Computed values

LaInO3 in R-3c, rhombohedral was studied in DFT-LDA, where its mean electronic dielectric constant ε_∞ equals 4.934, its n_∞ (orientational average) equals 2.221 and its Δn (n_e − n_o) equals -0.127.

Sr2AlNbO6 in Fm-3m (+4.5% uniaxial strain along [111]) was studied in DFT-LDA, where its mean electronic dielectric constant ε_∞ equals 4.661, its n_∞ (orientational average) equals 2.159 and its Δn (n_e − n_o) equals 0.031.

NaAlPH in P63mc, hexagonal (pressurized to 10 GPa) was studied in r2SCAN+D3(BJ), where its mean electronic dielectric constant ε_∞ equals 5.638, its n_∞ (orientational average) equals 2.374 and its Δn (n_e − n_o) equals -0.327.

Within r2SCAN meta-GGA, BaSrB2S5 in P1 is found to have a mean electronic dielectric constant ε_∞ of 3.868 and a n_∞ (orientational average) of 1.967.

Within DFT (PBEsol), Cs2RbKCl3F in Pm, monoclinic is found to have a mean electronic dielectric constant ε_∞ of 2.376 and a n_∞ (orientational average) of 1.542.

Within DFT-LDA, LiHfNO in Pmmn, orthorhombic is found to have a mean electronic dielectric constant ε_∞ of 6.148 and a n_∞ (orientational average) of 2.479.

clinopyroxene MgGeO3 in C2/c was studied in DFT (PBEsol), where its mean electronic dielectric constant ε_∞ equals 3.450 and its n_∞ (orientational average) equals 1.857. In experiments on MgGeO3 (phase not stated), the refractive index is 1.755 (at 589 nm, middle principal value).

Within r2SCAN meta-GGA, NaAcPb2SeS3 in Immm (remark: doubtful) is found to have a mean electronic dielectric constant ε_∞ of 9.015 and a n_∞ (orientational average) of 3.002.

Within r2SCAN meta-GGA, Mg2GeO4 in P-3m1, trigonal is found to have a mean electronic dielectric constant ε_∞ of 2.974, a n_∞ (orientational average) of 1.725 and a Δn (n_e − n_o) of 0.063. When Mg2GeO4 (Fd-3m) is measured, the refractive index is 1.769 (powder, at 589 nm, grain immersion in white light).

delafossite LaCuO2 in R-3m was studied in r2SCAN+D3(BJ)-ATM, where its mean electronic dielectric constant ε_∞ equals 4.571, its n_∞ (orientational average) equals 2.138 and its Δn (n_e − n_o) equals -0.138.

Within r2SCAN+D3(BJ), CaSc2O4 in Fd-3m, cubic is found to have a mean electronic dielectric constant ε_∞ of 3.785, a n_∞ (orientational average) of 1.946 and a Δn (n_e − n_o) of 0.000.

Within DFT (PBEsol), Mg4TiSiO8 in F-43m, cubic is found to have a mean electronic dielectric constant ε_∞ of 3.443, an isotropic average of the lattice thermal conductivity tensor at 300 K of 17.47 W/m-K, a mean κ_lat of the monoisotopic crystal at T = 300 K of 17.74 W/m-K, a n_∞ (orientational average) of 1.856 and a Δn (n_e − n_o) of 0.000.

Ba2CaB2O6 in C2/m, monoclinic was studied in r2SCAN+D4, where its mean electronic dielectric constant ε_∞ equals 3.234 and its n_∞ (orientational average) equals 1.798.

BiGaO3 in Cm, monoclinic (pressurized to 9 GPa) was studied in DFT-LDA, where its mean electronic dielectric constant ε_∞ equals 5.869 and its n_∞ (orientational average) equals 2.423.

Within DFT-LDA, LiBO2 in I-42d, tetragonal is found to have a mean electronic dielectric constant ε_∞ of 2.959, a n_∞ (orientational average) of 1.720 and a Δn (n_e − n_o) of 0.021.

Ba4PoTe3 in Pm-3m, cubic was studied in r2SCAN meta-GGA, where its mean electronic dielectric constant ε_∞ equals 5.469, its n_∞ (orientational average) equals 2.339 and its Δn (n_e − n_o) equals 0.000.